First-principles data

MgGeN2 (space group P3m1) by GGA-PBE (remark: doubtful: the gap is so narrow that the bands may be inverted) → CBM effective mass 0.12 m_0
SiC3 (space group Pmm2) by GFN1-xTB (tight binding) → volume 11.2 A^3/atom
HfZrSi4N6 (space group P3m1) by PET-OMat-S (machine-learned potential) → volume 10.6 A^3/atom
cesium sodium lanthanum chloride (space group P4/mmm) by GGA-PBEsol (remark: without LO-TO splitting) → highest Γ-point phonon frequency 282 cm⁻¹
HfReS3Se (space group P3m1), +4.5% shear strain between [1-100] and [0001] by LDA → electronic density of states near the Fermi level (within about 0.2 eV) 0.466 states/eV per atom
S3SeSnTi (space group P3m1), -1.5% biaxial strain in the (0001) plane by LDA → calculated bandgap 0.00 eV
Ti3CrCN3 (space group Cm), -3% uniaxial strain along [001] by GGA-PBEsol → magnetization M 0.19 Bohr magnetons per atom
O6SnSrTi2 (space group I-42m) by GGA-PBEsol → volume 11.8 A^3/atom
O8SiSnZn4 (space group F-43m) by GGA-PBEsol → CBM effective mass 0.24 m_0
AsF4In (space group Cmmm) by GGA-PBEsol → volume 18.1 A^3/atom
SSeSn (space group C2/m) by GGA-PBE (remark: doubtful: it includes the strain energy of another functional's geometry) → formation enthalpy -0.29 eV/atom
ordered Mg0.2Hg0.8S (space group I-4), +1.5% uniaxial strain along [110] by r²SCAN → c 5.824 Å, calculated density 6.443 g/cm³, average distance from each atom to its closest neighbor 2.509 Å, shortest S–X distance (X in the first shell) 2.450 Å, maximum first-shell bond length around sulfur 2.580 Å, average transverse strain -0.604 %
rutile titanium dioxide by GW (G0W0 from PBE) → calculated bandgap 3.10 eV [expt.: band gap = 3.0 eV (rutile, direct)]
GeO6Ti2 (space group C2) by GGA-PBEsol → static dielectric constant ε0 7.2
AuInSn (space group P3m1) by GGA-PBE → electronic density of states near the Fermi level (within about 0.2 eV) 0.420 states/eV per atom, avg. Fermi velocity vF 10.48 10⁵ m/s
Ga2In2Se3Te (space group P3m1), -2.4% biaxial strain in the (0001) plane by PBE+D3(BJ) → strain energy Es 9.524 meV/atom, average in-plane stress (σxx + σyy)/2 (tensile > 0) -2.253 GPa
CHf4N3 (space group Cmmm) by GGA-PBEsol → unit-cell edge length a 6.421 Å, lattice parameter b 9.069 Å, c 3.206 Å, calculated density 13.66 g/cm³, average distance from each atom to its closest neighbor 2.259 Å
ordered Si1.5Ge0.5C (space group P3m1) by PET-MAD-S 1.6 (machine-learned potential) → lowest optical-branch frequency at the BZ center (negative for an imaginary mode) 113.4 cm⁻¹
InGa2PSb2 (space group Imm2) by GGA-PBEsol → maximum first-shell bond length around indium 2.770 Å
InSbTe3, 2D form, +2% uniaxial strain along a shortest lattice vector, other dimensions held by GGA-PBE → average distance from each atom to its closest neighbor 2.927 Å, out-of-plane distance between the outermost atoms 7.114 Å, shortest In–X distance (X in the first shell) 2.892 Å, maximum first-shell bond length around indium 3.385 Å
ZnO (space group P4/mmm), -1% biaxial strain in the (001) plane by rev-vdW-DF2 (remark: doubtful) → volume 14.1 A^3/atom [expt.: unstrained ZnO (P63mc): volume = 11.90 Å³/atom (293 K, diffraction)]
Co3Ge2SiTi3 (space group P-6) by GGA-PBEsol → electronic density of states near the Fermi level (within about 0.2 eV) 0.770 states/eV per atom
AlInGa4As6 (space group Cm), +1.2% biaxial strain in the (001) plane by GGA-PBEsol → hole eff. mass (directional harmonic avg.) 0.070 m_0, strain energy Es 3.120 meV/atom, average in-plane stress (σxx + σyy)/2 (tensile > 0) 1.730 GPa
NiPtSi2 (space group Pmn21), -3.6% biaxial strain in the (010) plane, other dimensions held by GGA-PBE → electronic density of states near the Fermi level (within about 0.2 eV) 0.267 states/eV per atom, strain energy Es 47.58 meV/atom, average in-plane stress (σxx + σyy)/2 (tensile > 0) -16.58 GPa